Crystal & Space group & Functional & Remark & Mean atomic volume [Å^3/atom] & measured \\
\hline
monoclinic CsBa$_{2}$SnS$_{4}$Cl & P2$_{1}$/c, no. 14 & DFT-PBEsol & - & 30.1 & volume 30.44 Å³/atom (153 K, diffraction) \\
ThRh3 & Pm-3m & r²SCAN+rVV10 & - & 17.1 & volume 17.73 Å³/atom (diffraction) \\
monoclinic copper diphosphide (CuP$_{2}$) & P2$_{1}$/c, no. 14 & MS2 & - & 15.8 & volume 16.14 Å³/atom (diffraction) \\
K2O2 & Cmce & RPBE & - & 21.3 & volume 19.10 Å³/atom (diffraction) \\
Cu3Au-type PtCu$_{3}$ & - & r²SCAN-L & - & 12.8 & - \\
tetragonal CsAuI$_{3}$ perovskite & - & vdW-DF3-opt2 & - & 40.0 & volume 41.49 Å³/atom (297 K, diffraction) \\
Ca2Fe2O5 & Pnma & vdW-DF2 & - & 13.1 & volume 12.38 Å³/atom (diffraction) \\
monoclinic Ba$_{3}$Ta$_{2}$Se$_{9}$ & P2$_{1}$/c, no. 14 & DFT-PBEsol & - & 27.6 & volume 28.37 Å³/atom (273 K, diffraction) \\
rhombohedral rhenium trichloride (ReCl$_{3}$) & R$\bar{3}$m, no. 166 & r²SCAN+D3 & - & 25.7 & volume 26.13 Å³/atom (diffraction) \\
potassium red bronze (KMo$_{3}$O$_{9}$) & - & rev-vdW-DF2 & - & 13.7 & volume 13.59 Å³/atom (diffraction) \\
ilmenite-type sodium bismuthate & - & optB88-vdW & - & 14.7 & volume 14.31 Å³/atom (diffraction) \\
Ta$_{2}$AlC MAX phase & - & vdW-DF3-opt2 & - & 14.3 & - \\
cubic iron monoaluminide (FeAl) & Pm$\bar{3}$m, no. 221 & MACE-MPA-0 (a learned potential that was trained on PBE), at its own relaxed structure and not DFT's & - & 11.7 & volume 12.32 Å³/atom (diffraction) \\
α-potassium bifluoride & - & rev-vdW-DF2 & - & 13.5 & volume 13.68 Å³/atom (diffraction) \\
orthorhombic Cs$_{2}$Sb & Pnma, no. 62 & PBE0 & - & 49.8 & volume 46.27 Å³/atom (diffraction) \\
monoclinic GdCOB (Ca$_{4}$GdO(BO$_{3}$)$_{3}$) & Cm, no. 8 & optB86b-vdW & - & 12.5 & volume 12.49 Å³/atom (diffraction) \\
magnetoplumbite-type strontium hexaferrite & - & DFT-HSE06 & - & 10.8 & volume 10.81 Å³/atom (293 K, diffraction) \\
polydymite (trinickel tetrasulfide) & - & r²SCAN+D3 & D3 may have made this false & 14.7 & volume 16.05 Å³/atom (diffraction) \\
cubic GdIn$_{3}$ & Pm$\bar{3}$m, no. 221 & revPBE & - & 26.3 & - \\
monoclinic osmium tetroxide (OsO$_{4}$) & C2/c, no. 15 & r²SCAN0 & - & 16.2 & OsO4 (C2): volume 16.43 Å³/atom (diffraction) \\
CsCl-type ScAl & - & vdW-DF2 & - & 19.8 & - \\
2H-gallium(II) sulfide & - & DFT-r2SCAN & - & 22.6 & volume 21.57 Å³/atom (diffraction) \\
calcite calcium carbonate & R$\bar{3}$c, no. 167 & vdW-DF2 & - & 12.8 & volume 12.14 Å³/atom (diffraction) \\
layered LiVO$_{2}$ & R$\bar{3}$m, no. 166 & vdW-DF2 & - & 9.3 & - \\